crystal & space group & functional & result & measured \\
\hline
Y$_6$IO$_{12}$ & R-3, #148 & HSE06 & magnitude of the largest O magnetic moment within atomic spheres 0.12 Bohr magnetons; magnitude of the largest I magnetic moment within atomic spheres 0.10 Bohr magnetons & - \\
Rb3AgZn2F9 & P-3m1 & HSE06 & magnitude of the largest Ag magnetic moment within atomic spheres 0.65 Bohr magnetons & - \\
MnMgKBr$_6$ & P-31c, #163 & HSE06 & magnitude of the largest Br magnetic moment within atomic spheres 0.13 Bohr magnetons & - \\
Cs2LiNiCl6 & P-3m1 & HSE06 & magnitude of the largest Ni magnetic moment within atomic spheres 1.24 Bohr magnetons & - \\
FeCl2 & C2/m & HSE06 & magnitude of the largest Fe magnetic moment within atomic spheres 3.62 Bohr magnetons & FeCl2 (rhombohedral, R-3m): ordered moment 4.5 μB (for Fe, neutron diffraction) \\
ferrous iodide (FeI$_2$) & C2/m, #12 & HSE06 & magnitude of the largest Fe magnetic moment within atomic spheres 3.64 Bohr magnetons & FeI2 (P-3m1): ordered moment 3.7 μB (for Fe) \\
Cu5O4(PO4)2 & P21/c & HSE06 & magnitude of the largest Cu magnetic moment within atomic spheres 0.75 Bohr magnetons; magnitude of the largest O magnetic moment within atomic spheres 0.22 Bohr magnetons & - \\
FeCoMgO$_4$ & P4$_1$22, #91 & HSE06 & magnitude of the largest Fe magnetic moment within atomic spheres 3.83 Bohr magnetons; magnitude of the largest O magnetic moment within atomic spheres 0.15 Bohr magnetons & - \\
CaAg3Rh4O12 & Im-3 & HSE06 & magnitude of the largest Rh magnetic moment within atomic spheres 0.53 Bohr magnetons & - \\
RhNaKO$_3$ & C2/m, #12 & HSE06 & magnitude of the largest Rh magnetic moment within atomic spheres 0.58 Bohr magnetons; magnitude of the largest O magnetic moment within atomic spheres 0.12 Bohr magnetons & - \\
Pa$_2$Rb$_3$O$_5$F$_2$ & I4/mmm, #139 & HSE06 & magnitude of the largest Pa magnetic moment within atomic spheres 0.42 Bohr magnetons & - \\
Ce$_3$NaRb$_4$S$_8$ & R-3m, #166 & HSE06 & magnitude of the largest Ce magnetic moment within atomic spheres 0.99 Bohr magnetons & - \\
CsRbAlF6 & P3m1 & HSE06 & magnitude of the largest F magnetic moment within atomic spheres 0.19 Bohr magnetons & - \\
VAuS$_2$ & P6$_3$/mmc, #194 & HSE06 & magnitude of the largest V magnetic moment within atomic spheres 1.32 Bohr magnetons & - \\
CaBa$_2$AsO$_6$ & Fm-3m, #225 & HSE06 & magnitude of the largest O magnetic moment within atomic spheres 0.17 Bohr magnetons & - \\
Fe$_2$BaRbBr$_8$ & P-1, #2 & HSE06 & magnitude of the largest Fe magnetic moment within atomic spheres 4.02 Bohr magnetons; magnitude of the largest Br magnetic moment within atomic spheres 0.18 Bohr magnetons & - \\
La2PdO5 & I4/m & HSE06 & magnitude of the largest Pd magnetic moment within atomic spheres 0.75 Bohr magnetons; magnitude of the largest O magnetic moment within atomic spheres 0.34 Bohr magnetons & - \\
Ba2YPtO6 & Fm-3m & HSE06 & magnitude of the largest Pt magnetic moment within atomic spheres 0.44 Bohr magnetons & - \\
Cl$_{6}$CoCsPu & P2$_{1}$ & HSE06 & magnitude of the largest Pu magnetic moment within atomic spheres 4.72 Bohr magnetons; magnitude of the largest Co magnetic moment within atomic spheres 2.69 Bohr magnetons & - \\
Fe$_2$MgRbCl$_8$ & C2/m, #12 & HSE06 & magnitude of the largest Fe magnetic moment within atomic spheres 4.07 Bohr magnetons; magnitude of the largest Cl magnetic moment within atomic spheres 0.20 Bohr magnetons & - \\
CeCl2F & C2/c & HSE06 & magnitude of the largest Ce magnetic moment within atomic spheres 0.93 Bohr magnetons & - \\
4H-barium rhodate & P6$_3$/mmc, #194 & HSE06 & magnitude of the largest Rh magnetic moment within atomic spheres 0.62 Bohr magnetons; magnitude of the largest O magnetic moment within atomic spheres 0.20 Bohr magnetons & - \\
Ra2BiF8 & Imm2 & HSE06 & magnitude of the largest Bi magnetic moment within atomic spheres 0.14 Bohr magnetons; magnitude of the largest F magnetic moment within atomic spheres 0.13 Bohr magnetons & - \\
Ag2P3O9 & P63/mcm & HSE06 & magnitude of the largest Ag magnetic moment within atomic spheres 0.31 Bohr magnetons & - \\